DFT results

Compound & Space group & experiment & Functional & Volume [Å³ per atom] \\
\hline
Ga$_{2}$Te$_{5}$ & I4/m, #87 & - & r²SCAN+rVV10 & 31.4 \\
Sc$_{8}$N$_{5}$ & R-3m, #166 & - & r2SCAN & 14.4 \\
ThCr2Si2-type BaCo$_{2}$As$_{2}$ & - & - & r2SCAN & 19.8 \\
AlSb & F-43m, #216 & volume 28.86 Å³/atom (diffraction) & r2SCAN & 29.5 \\
MgIn$_{2}$S$_{4}$ & P4$_{1}$22, #91 & MgIn2S4 (Fd-3m): volume 21.80 Å³/atom (diffraction) & HSEsol & 21.6 \\
Ta$_{2}$Fe$_{3}$Be & R-3m, #166 & - & r2SCAN & 12.7 \\
Nd$_{2}$O$_{2}$(CO$_{3}$) & Cmcm, #63 & - & HSE06 & 13.6 \\
Ni5ZnAl2 & Pbam & - & r²SCAN+rVV10 & 11.2 \\